First-principles data

Compound & Space group & System & Functional & Remark & Result & measured \\
\hline
MoSnO$_{2}$ & P3m1 & - & PBEsol+DMFT & - & largest long-lived d-shell local moment in the paramagnetic state 0.196 Bohr magnetons; max. instantaneous d moment 1.683 Bohr magnetons; m*/m$_{band}$ 1.207 & - \\
CuMnO$_{2}$ & P$\bar{1}$ & biaxial ε$_{∥}$ = +1%, (001) plane & DFT (r2SCAN) & - & average electron effective mass 1.04 m_0 & - \\
Fe3CoPtNi7 & Pmmm & +1% biaxial strain in the (001) plane & EAM (force field) & - & energy relative to the unstrained structure 0.856 meV/atom; average in-plane stress (tensile positive) 1.173 GPa & - \\
CdHgZn2S4 & Ama2 & - & PET-OMat-S (machine-learned potential) & - & G$_{Hill}$ 23.70 GPa; Young's modulus (Voigt–Reuss–Hill average) 62.66 GPa; largest normal-mode wavenumber at the simulation cell's Brillouin-zone center 308.7 cm-1; total energy with respect to the I$\bar{4}$-ordered phase 14.96 meV/atom; ν$_{VRH}$ 0.322; polycrystalline P-wave velocity 4.199 km/s & - \\
Ag3In & I4/mmm & - & DFT (r2SCAN) & - & density of states N(E) averaged over approximately E$_{F}$ ± 0.2 eV 0.279 states/eV per atom; mean Fermi velocity ⟨v$_{F}$⟩ 13.41 10⁵ m/s & - \\
SrPdAs & P$\bar{6}$m2 & cell parameters taken from BaPdAs & DFT (r2SCAN) & - & density of states N(E) averaged over approximately E$_{F}$ ± 0.2 eV 0.452 states/eV per atom; mean Fermi velocity ⟨v$_{F}$⟩ 6.318 10⁵ m/s; G$_{Hill}$ 23.61 GPa; Young's modulus (Voigt–Reuss–Hill average) 60.67 GPa; elastic constant C$_{11}$ 106.7 GPa; elastic constant C$_{12}$ 54.48 GPa & - \\
SmAgAuGa$_{2}$ & P4/nmm & - & SevenNet-0 (machine-learned potential) & - & ΔH$_{f}$ -0.48 eV atom⁻¹ & - \\
Ga$_{2}$AlAs$_{2}$P & P3m1 & - & DFT (PBEsol) & without LO-TO splitting & highest-frequency Γ mode without LO–TO splitting 411 cm-1 & - \\
C$_{6}$H$_{12}$N$_{2}$O$_{8}$ & P$\bar{1}$ & under 2 GPa & r²SCAN+D3(BJ)-ATM & doubtful & average electron effective mass 4.24 m_0 & - \\
Hf$_{3}$Ta$_{3}$Si$_{4}$ & Amm2 & uniaxial strain ε = -1% along [100] & DFT (r2SCAN) & - & cell volume per atom 16.6 Å3/atom & - \\
LiTaRuSi & F$\bar{4}$3m & - & DFT (PBEsol) & - & average electron effective mass 0.34 m_0 & - \\
chalcopyrite CuBS$_{2}$ & - & - & DD-r²SCANH & - & theoretical energy band gap 2.72 eV & optical gap = 3.61 eV (at an unstated temperature, by diffuse reflectance, on a powder) \\
CsHI$_{2}$ & I4/mcm & uniaxial strain ε = -1.5% along [100] & SevenNet-0 (machine-learned potential) & - & cell volume per atom 45.9 Å3/atom & - \\
Cr2NiZn & P4/mmm & - & DFT (LDA) & - & ΔH$_{f}$ 0.09 eV atom⁻¹ & - \\
H3PO4 & Cm & - & HSE06+D3 & doubtful: it relaxed to a cell whose proportions differ from the given one's by over 8% & average electron effective mass 0.52 m_0 & - \\
PbGeSi3 & C2/m & - & MACE-MPA-0 (machine-learned potential) & - & bulk modulus B$_{0}$ 61 GPa & - \\
BaRuPF & P4/nmm & +1% uniaxial strain along [100] & DFT (PBEsol) & - & theoretical energy band gap 0.00 eV & - \\
Hf$_{3}$O$_{5}$ & C2/c & - & hybrid DFT (HSE06) & doubtful: it includes the strain energy of another functional's geometry & ΔH$_{f}$ -3.23 eV atom⁻¹ & - \\
delta-TaNi$_{3}$ & - & uniaxial strain ε = +1% along [100] & DFT (r2SCAN) & - & theoretical energy band gap 0.00 eV & - \\
La$_{2}$Sb & I4/mmm & biaxial ε$_{∥}$ = +1.2%, (001) plane & DFT (PBEsol) & - & cell volume per atom 31.9 Å3/atom & unstrained La2Sb (I4/mmm): volume = 32.32 Å³/atom (diffraction) \\
AuInS$_{2}$ & P4$_{2}$/m & - & CHGNet 0.3.0 (machine-learned potential) & - & cell volume per atom 30.4 Å3/atom & - \\
Sc$_{2}$Se$_{3}$ & Immm & cell parameters taken from Ag$_{2}$Se$_{3}$ & TM & - & density of states N(E) averaged over approximately E$_{F}$ ± 0.2 eV 0.717 states/eV per atom & - \\
V$_2$Re$_2$STe$_7$ & P3m1 & - & r²SCAN+rVV10 & - & ΔH$_{f}$ -0.20 eV atom⁻¹ & - \\
CaGe$_{3}$Te$_{4}$ & Pm & - & DFT (r2SCAN) & - & directional harmonic mean hole mass ⟨1/m$_{h}$*⟩⁻¹ 0.148 m_0; median energy of optical excitations 2.197 eV & - \\